{"formula": "ytterbium scandium silicide (YbScSi2)", "sg": "#38", "case": "+1.5% biaxial strain parallel to (100), zero out-of-plane strain", "xc": "DFT-PBE", "remark": "doubtful", "average DOS within approximately ±0.2 eV of the Fermi level [states/eV per atom]": 0.591, "Fermi velocity averaged over the Fermi surface [10⁵ m/s]": 3.427, "energy difference ΔE with respect to the unstrained lattice [meV/atom]": 4.748}
{"formula": "palladium iridium germanide (PdIrGe)", "sg": "#129", "xc": "SCAN", "enthalpy of formation [eV atom⁻¹]": -0.29}
{"formula": "AuCu3-type Sn3Y", "case": "[111] axis strained uniaxially by -1.2%", "xc": "DFT-r2SCAN", "cell volume per atom [A^3/atom]": 25.8}
{"formula": "Cu2CdSnO4", "sg": "C2/m", "xc": "DFT-r2SCAN", "remark": "doubtful", "harmonic mean of the directional hole effective masses [m_0]": 2.674}
{"formula": "rhenium palladium arsenide (RePdAs)", "sg": "#157", "xc": "DFT-PBE", "cell volume per atom [A^3/atom]": 15.7}
{"formula": "barium strontium titanium oxide (Ba2SrTi3O9)", "sg": "#25", "case": "[100] axis strained uniaxially by +1%", "xc": "PBE+U", "calculated lowest direct band-gap energy E_dir [eV]": 2.730}
{"formula": "CdZnSe2", "sg": "P-3m1", "xc": "rev-vdW-DF2", "remark": "without LO-TO splitting", "highest Γ-point phonon frequency [cm^-1]": 189}
{"formula": "AlPSe4", "sg": "I222", "xc": "rev-vdW-DF2", "enthalpy of formation [eV atom⁻¹]": -0.34}
{"formula": "Bi2O2Se (bismuth oxyselenide)", "sg": "#139", "case": "[001] axis strained uniaxially by -1.5%", "xc": "HSEsol", "calculated lowest direct band-gap energy E_dir [eV]": 1.981}
{"formula": "C15 Fe2Zr", "sg": "#227", "case": "[110] axis strained uniaxially by -2.25%", "xc": "EAM (force field)", "energy difference ΔE with respect to the unstrained lattice [meV/atom]": 6.006, "axial stress under uniaxial loading (tensile positive) [GPa]": -6.270}
{"formula": "strontium gallium nitride (Sr6GaN5)", "sg": "#193", "xc": "PET-OMAD-S (machine-learned potential)", "enthalpy of formation [eV atom⁻¹]": -0.71}
{"formula": "HgCdSeTe", "sg": "#25", "xc": "DFT-PBEsol", "cell volume per atom [A^3/atom]": 31.5}
{"formula": "fluorite CdF2", "sg": "Fm-3m", "case": "at 4 GPa", "xc": "DFT-r2SCAN", "unit-cell parameter a [angstrom]": 5.346, "mass density [g/cm^3]": 6.540, "average nearest-neighbour interatomic distance [angstrom]": 2.315, "minimum first-shell distance around Cd [angstrom]": 2.315, "longest Cd–X distance (X = first-shell neighbor) [angstrom]": 2.315, "dilatation ΔV/V [%]": -3.178, "experiment": "CdF2 (Fm-3m) at ambient pressure: density 6.33 g/cm³ (298 K); CdF2 (cubic, Fm-3m) at ambient pressure: a = 5.388 Å"}
{"formula": "NbWGeSi3", "sg": "Cm", "case": "at 8 GPa", "xc": "DFT-PBEsol", "cell volume per atom [A^3/atom]": 13.8}
{"formula": "aluminum indium phosphide (Al3InP4)", "sg": "#215", "case": "[001] axis strained uniaxially by +1%", "xc": "PBE+D3(BJ)", "energy difference ΔE with respect to the unstrained lattice [meV/atom]": 0.522, "axial stress under uniaxial loading (tensile positive) [GPa]": 0.776}
{"formula": "LuOBiS2", "sg": "#129", "case": "with the lattice vectors of LaOBiS2", "xc": "PBE+D3(BJ)", "harmonic mean of the directional hole effective masses [m_0]": 0.278}
{"formula": "ZnSnN2 (zinc tin nitride)", "sg": "#166", "xc": "optB88-vdW", "cell volume per atom [A^3/atom]": 11.8}
{"formula": "cadmium zinc sulfide (CdZnS2)", "sg": "#160", "xc": "DFT-PBEsol", "unit-cell parameter a [angstrom]": 3.939, "cell parameter along the c axis [angstrom]": 19.55, "mass density [g/cm^3]": 4.589, "average nearest-neighbour interatomic distance [angstrom]": 2.370, "minimum distance from Cd to any other atom [angstrom]": 2.484}
{"formula": "WGe2SiO8", "sg": "Immm", "xc": "DFT (LDA)", "average DOS within approximately ±0.4 eV of the Fermi level [states/eV per atom]": 0.237}
{"formula": "tungsten platinum rhenium sulfide (W2PtReS8)", "sg": "#156", "xc": "rVV10", "net magnetic moment μ [μ_B/atom]": 0.03}
{"formula": "NbMoSi4", "sg": "Cmmm", "xc": "DFT-PBE", "cell volume per atom [A^3/atom]": 14.2}
{"formula": "platinum palladium nickel germanide (Pt2PdNiGe4)", "sg": "#6", "case": "P = 6 GPa", "xc": "DFT-PBEsol", "calculated bandgap energy [eV]": 0.00}
{"formula": "indium gallium phosphide (InGa5P6)", "sg": "#8", "xc": "PET-MAD-S 1.6 (machine-learned potential)", "enthalpy of formation [eV atom⁻¹]": -0.48}
{"formula": "cinnabar-type mercury telluride", "case": "under biaxial strain of -0.5% in the (0001) plane", "xc": "DFT-PBE", "out-of-plane strain normal to (0001) [%]": 0.222}
{"formula": "Ag2S", "sg": "Cmcm", "case": "-1.5% biaxial strain in the (001) plane, other dimensions held", "xc": "DFT-PBEsol", "energy difference ΔE with respect to the unstrained lattice [meV/atom]": 5.155, "average in-plane normal stress (+ tensile, − compressive) [GPa]": -2.650}
{"formula": "cadmium zinc oxide (CdZn3O4)", "sg": "#8", "case": "+2% biaxial strain parallel to (100), zero out-of-plane strain", "xc": "MACE-MPA-0 (machine-learned potential)", "energy difference ΔE with respect to the unstrained lattice [meV/atom]": 8.193, "average in-plane normal stress (+ tensile, − compressive) [GPa]": 4.699}
{"formula": "ZrSnS2Se2", "sg": "#10", "xc": "PBE+D3(BJ)", "average DOS within approximately ±0.2 eV of the Fermi level [states/eV per atom]": 0.200}
{"formula": "beta-silicon carbide", "case": "under biaxial strain of +2% in the (111) plane", "xc": "CHGNet 0.3.0 (machine-learned potential)", "cell volume per atom [A^3/atom]": 10.7, "experiment": "unstrained SiC (F-43m): volume 10.35 Å³/atom (diffraction)"}
{"formula": "Zn3CdSe2Te2", "sg": "#6", "case": "under biaxial strain of -2.4% in the (001) plane", "xc": "DFT-r2SCAN", "unit-cell parameter a [angstrom]": 5.820, "cell parameter along the b axis [angstrom]": 4.126, "cell parameter along the c axis [angstrom]": 8.722, "mass density [g/cm^3]": 5.723, "average nearest-neighbour interatomic distance [angstrom]": 2.519, "minimum first-shell distance around Te [angstrom]": 2.593}
{"formula": "InSbTe3", "sg": "#71", "case": "P = 2 GPa", "xc": "DFT (LDA)", "calculated bandgap energy [eV]": 0.00}
{"formula": "MgZn2-type Os2Zr", "case": "under biaxial strain of -1.2% in the (0001) plane", "xc": "DFT-PBEsol", "average DOS within approximately ±0.4 eV of the Fermi level [states/eV per atom]": 0.852, "energy difference ΔE with respect to the unstrained lattice [meV/atom]": 7.581, "average in-plane normal stress (+ tensile, − compressive) [GPa]": -6.240}
{"formula": "strontium tantalum niobium carbide (SrTaNb2C6)", "sg": "#8", "case": "under biaxial strain of -1.2% in the (010) plane", "xc": "DFT-PBE", "longest Sr–X distance (X = first-shell neighbor) [angstrom]": 2.779, "out-of-plane strain normal to (010) [%]": 1.221}